{"formula": "trigonal CaH2O2", "sg": "P-3m1", "case": "neutral hydrogen vacancy, 45-atom supercell", "xc": "HISS", "remark": "doubtful", "calculated maximum gap around the Fermi energy [eV]": 4.475}
{"formula": "Mg2Zn3Te5", "sg": "I-4m2", "case": "neutral Zn-on-Mg antisite, 30-atom cell", "xc": "DD-r2SCANH", "calculated maximum gap around the Fermi energy [eV]": 2.783, "calculated electronic gap between occupied and empty levels [eV]": 2.783}
{"formula": "21R-SiC", "sg": "R3m", "xc": "rVV10", "calculated maximum gap around the Fermi energy [eV]": 2.038, "calculated electronic gap between occupied and empty levels [eV]": 2.038, "lab value": "band gap = 2.86 eV (21R, exciton energy gap, at 4.2 or 6 K)"}
{"formula": "Y3In3Ga2N8", "sg": "Pm", "case": "neutral N vacancy (site 5 of 8), 32-atom cell", "xc": "HSE06 hybrid DFT", "calculated maximum gap around the Fermi energy [eV]": 1.071, "calculated electronic gap between occupied and empty levels [eV]": 0.000}
{"formula": "zinc-blende AlAs", "xc": "DFT-LDA", "calculated maximum gap around the Fermi energy [eV]": 1.358, "calculated electronic gap between occupied and empty levels [eV]": 1.358, "lab value": "band gap = 2.16 eV (approximate)"}
{"formula": "trigonal Ge11Si", "sg": "P31m", "case": "neutral interstitial lithium atom, 72-atom supercell", "xc": "HSE06 hybrid DFT", "calculated maximum gap around the Fermi energy [eV]": 0.553, "calculated electronic gap between occupied and empty levels [eV]": 0.000}
{"formula": "triclinic Ba4PI5", "sg": "P-1", "case": "chlorine substituting for iodine (site 3 of 3), sublattice concentration 1/15", "xc": "r2SCAN+D3(BJ)", "calculated maximum gap around the Fermi energy [eV]": 2.026, "calculated electronic gap between occupied and empty levels [eV]": 2.026}
{"formula": "Ba2CdSe2F2", "sg": "P-4m2", "case": "neutral Ba interstitial, 28-atom cell", "xc": "HSE06 hybrid DFT", "calculated maximum gap around the Fermi energy [eV]": 1.474, "calculated electronic gap between occupied and empty levels [eV]": 1.472}
{"formula": "orthorhombic PtSnS", "sg": "Pca2_1", "case": "neutral tin-on-platinum antisite defect, 24-atom supercell", "xc": "HSE06 hybrid DFT", "calculated maximum gap around the Fermi energy [eV]": 0.405, "calculated electronic gap between occupied and empty levels [eV]": 0.405}
{"formula": "tetragonal Rb2MoOBr5", "sg": "I4mm", "case": "vanadium substituting for molybdenum, sublattice concentration 1/4", "xc": "DD-PBE0", "calculated maximum gap around the Fermi energy [eV]": 2.773, "calculated electronic gap between occupied and empty levels [eV]": 2.773, "total magnetization of the cell [μ_B]": 3, "maximum local spin moment [μ_B]": 0.919}
{"formula": "GeP", "case": "oxygen substituting for phosphorus in a sheet, sublattice concentration 1/18", "xc": "HSE06 hybrid DFT", "calculated maximum gap around the Fermi energy [eV]": 0.649, "total magnetization of the cell [μ_B]": 1, "maximum local spin moment [μ_B]": 0.084}
{"formula": "hexagonal YSeF", "sg": "P-6m2", "case": "zirconium substituting for yttrium, sublattice concentration 1/8", "xc": "HSE06 hybrid DFT", "remark": "doubtful: the moment doesn't fit the electron count, so bands are partly filled on this k-mesh", "calculated maximum gap around the Fermi energy [eV]": 1.501, "calculated electronic gap between occupied and empty levels [eV]": 0.000, "total magnetization of the cell [μ_B]": 0.750, "maximum local spin moment [μ_B]": 0.493}
{"formula": "orthorhombic K3Na2I5", "sg": "Immm", "case": "tellurium substituting for iodine (next to 4 K and 2 Na), sublattice concentration 1/15", "xc": "HISS", "calculated maximum gap around the Fermi energy [eV]": 2.458, "calculated electronic gap between occupied and empty levels [eV]": 1.707, "total magnetization of the cell [μ_B]": 1, "maximum local spin moment [μ_B]": 0.656}
{"formula": "triclinic SbBrCl3", "sg": "P1", "xc": "HSE06+D3(BJ)", "remark": "doubtful", "calculated maximum gap around the Fermi energy [eV]": 2.394}
{"formula": "rhombohedral Ag2SnGeBr6", "sg": "R3", "case": "neutral germanium vacancy, 40-atom supercell", "xc": "DD-r2SCANH", "calculated maximum gap around the Fermi energy [eV]": 1.887}
{"formula": "monoclinic MgZnSe2", "sg": "Cm", "case": "nickel substituting for zinc (site 1 of 2), +0.8% biaxial strain in the (10-10) plane (cubic {211}), 1 in 8 substituted", "xc": "DD-r2SCANH", "remark": "doubtful", "calculated maximum gap around the Fermi energy [eV]": 2.624}
{"formula": "monoclinic CdZn3O4", "sg": "Pm", "case": "magnesium substituting for zinc (site 2 of 3), sublattice concentration 1/12", "xc": "HSE06 hybrid DFT", "calculated maximum gap around the Fermi energy [eV]": 2.047, "calculated electronic gap between occupied and empty levels [eV]": 2.047, "lab value": "CdZn3O4 (alloy, P63mc): band gap = 2.46 eV (film, near-band-edge luminescence)"}
{"formula": "hexagonal Ba3Sr3As4P2", "sg": "P-62m", "xc": "ωB97X", "calculated maximum gap around the Fermi energy [eV]": 5.308, "calculated electronic gap between occupied and empty levels [eV]": 5.308}
{"formula": "ZnGeO3", "sg": "Pnma", "case": "Ti substituting for Ge, 25% Ti", "xc": "HLE16", "calculated maximum gap around the Fermi energy [eV]": 2.705, "calculated electronic gap between occupied and empty levels [eV]": 2.705}
{"formula": "triclinic BaSr2CrF8", "sg": "P-1", "xc": "HSE06 hybrid DFT", "calculated maximum gap around the Fermi energy [eV]": 4.671, "calculated electronic gap between occupied and empty levels [eV]": 4.671, "maximum local spin moment [μ_B]": 3.291}
{"formula": "SrMg2WN4", "sg": "Pmn21", "xc": "r2SCAN0", "calculated maximum gap around the Fermi energy [eV]": 4.906, "calculated electronic gap between occupied and empty levels [eV]": 4.906}
{"formula": "layered LiNbO2", "xc": "mTASK", "calculated maximum gap around the Fermi energy [eV]": 2.068, "calculated electronic gap between occupied and empty levels [eV]": 2.068}
{"formula": "hexagonal W3MoS8", "sg": "P-6m2", "case": "neutral sulfur-on-molybdenum antisite defect, 48-atom supercell", "xc": "HSE06+D3(BJ)", "calculated maximum gap around the Fermi energy [eV]": 0.563, "calculated electronic gap between occupied and empty levels [eV]": 0.357, "lab value": "Mo0.25W0.75S2 (alloy, P63/mmc): band gap = 2.27 eV (1 layer, 300 K, scanning tunnelling spectroscopy)"}
{"formula": "rock-salt CdS", "case": "lutetium substituting for cadmium, 12.5% Lu substitution", "xc": "r2SCAN meta-GGA", "calculated maximum gap around the Fermi energy [eV]": 0.870, "calculated electronic gap between occupied and empty levels [eV]": 0.000, "lab value": "undoped CdS (hexagonal (greenockite)): band gap = 2.42 eV (direct)"}
{"formula": "rhombohedral Ga4Al2PAs5", "sg": "R3", "case": "selenium substituting for arsenic (site 2 of 3), sublattice concentration 1/20", "xc": "r2SCAN meta-GGA", "calculated maximum gap around the Fermi energy [eV]": 1.175, "calculated electronic gap between occupied and empty levels [eV]": 0.000}
{"formula": "orthorhombic SiO2", "sg": "Pnnm", "xc": "r2SCAN meta-GGA", "calculated maximum gap around the Fermi energy [eV]": 6.337, "calculated electronic gap between occupied and empty levels [eV]": 6.337, "lab value": "SiO2 (phase not stated): band gap = 9.0 eV (indirect)"}
{"formula": "monoclinic ZnWO4", "case": "vanadium substituting for zinc, sublattice concentration 1/4", "xc": "r2SCAN meta-GGA", "calculated maximum gap around the Fermi energy [eV]": 2.646, "calculated electronic gap between occupied and empty levels [eV]": 0.392}
{"formula": "monoclinic Si3Ge2Sn", "sg": "Pm", "xc": "SCAN", "calculated maximum gap around the Fermi energy [eV]": 0.213, "calculated electronic gap between occupied and empty levels [eV]": 0.213}
{"formula": "orthorhombic CuGeO3", "sg": "Pmma", "case": "Co substituting for Ge, 1 in 6", "xc": "HSE06 hybrid DFT", "remark": "not the ground state; doubtful", "calculated maximum gap around the Fermi energy [eV]": 1.118, "calculated electronic gap between occupied and empty levels [eV]": 0.854, "total magnetization of the cell [μ_B]": 3, "maximum local spin moment [μ_B]": 3.088, "lab value": "undoped CuGeO3 (orthorhombic chain germanate, Pmma): band gap = 3.5 eV (optical absorption)"}
{"formula": "rhombohedral Zn3Si3WO12", "sg": "R3", "case": "boron substituting for silicon, sublattice concentration 1/6", "xc": "HSE06 hybrid DFT", "calculated maximum gap around the Fermi energy [eV]": 3.206, "calculated electronic gap between occupied and empty levels [eV]": 3.206, "total magnetization of the cell [μ_B]": 1, "maximum local spin moment [μ_B]": 0.579}
{"formula": "monoclinic Pb4CdTe5", "sg": "C2/m", "xc": "HSE06 hybrid DFT", "calculated maximum gap around the Fermi energy [eV]": 0.812, "calculated electronic gap between occupied and empty levels [eV]": 0.812}
{"formula": "orthorhombic K5H4F", "sg": "Immm", "case": "chlorine substituting for fluorine, sublattice concentration 1/5", "xc": "HSE06 hybrid DFT", "calculated maximum gap around the Fermi energy [eV]": 4.713, "calculated electronic gap between occupied and empty levels [eV]": 4.713}